First-principles data

* ScVO4 [P2/c], neutral V-on-Sc antisite, 48-atom cell: r2SCAN (remark: doubtful) calculated widest gap near the Fermi level 1.497 eV [observed: undoped ScVO4 (I41/amd): optical gap 3.49 eV (77 K, lowest band of the luminescence excitation spectrum)]